DFT results

DFT (r2SCAN) predicts that intermetallic LaMg2Ni (Cmcm) has a modulus of rigidity (G) of 18 GPa and an elastic modulus of 48 GPa.
PET-MAD, by classical dynamics predicts that the iridium silicide Ir3Si (I4/mcm) (temperature: 1600) has a mean linear thermal expansion coefficient from 300 to 1600 K by molecular dynamics with a universal interatomic potential of 9.5 10⁻⁶/K.
hybrid DFT (HSE06) predicts that the potassium silver arsenide K2AgAs (Cmcm) has a ΔHf of -0.44 eV/atom.
r²SCANh predicts that the cadmium zinc oxide CdZn2O3 (Cc) has a net spin moment of 0.00 Bohr magnetons per atom.
r²SCAN+DMFT at 600 K with a fixed double counting, paramagnetic gives intermetallic Sc6Fe2In (Immm) an Eg (DMFT, paramagnetic) of 0.0 eV.
r²SCAN+U predicts that CdFeO8S2 (C2/m) has a compression modulus of 69 GPa.
HSE06 with independent particles, at long wavelengths gives chalcopyrite As2BeSn (wavelength: 589) a n(0) (HSE06, IPA) of 3.20 and a HSE06 independent-particle birefringence in the long-wavelength limit of 0.137.
r²SCAN+U predicts that BiCoO3 (Pnma) has a computed smallest direct band-gap energy Eg,dir of 1.13 eV.
the RPA on formation and cohesion (on r²SCAN's orbitals) predicts that the indium aluminum oxide InAlO3 (P6_3/mmc) (remark: from fcc In) has a formation energy from exact exchange plus RPA correlation (EXX+RPA) of -2.61 eV/atom.
Experiment gives FeSb2 (Pnnm) a band gap of 0.03 eV (marcasite, electrical transport). PBEsol+DMFT at 600 K with a fixed double counting, paramagnetic gives iron diantimonide (Pnnm) an Eg (DMFT, paramagnetic) of 0.0 eV, a correlation-induced mass enhancement calculated with DMFT of 2.47, a DMFT-calculated electronic heat capacity coefficient per f.u. of 33.3 mJ/(mol K²), a largest DMFT instantaneous on-site magnetic moment (z component) of 1.91 μ_B and a long-time μ_loc (DMFT) of 1.04 μ_B.
the RPA on formation and cohesion (on r²SCAN's orbitals) gives intermetallic ZrPt8 (I4/mmm) (remark: from hcp Zr) a formation energy from exact exchange plus RPA correlation (EXX+RPA) of -0.544 eV/atom.
r²SCAN+U predicts that the (10-11) surface of Mg2MnF6 (P-31m) has an ionization energy of 7.03 eV.
DFT (r2SCAN) predicts that BHNa2O3 (Pnma) has a net spin moment of 0.00 Bohr magnetons per atom.
DFT (r2SCAN) gives the (010) surface of YTaN2 (Pnma) a surface energy γ of 2.13 J m-2.
DFT (r2SCAN) gives the (102) intermetallic Sc4AuCd3 surface (P4/mmm) a surface energy γ of 1.37 J m-2.
DFT (r2SCAN) gives the (015) surface of molybdenum manganese boride MoMn2B4 (Immm) a surface energy γ of 2.25 J m-2.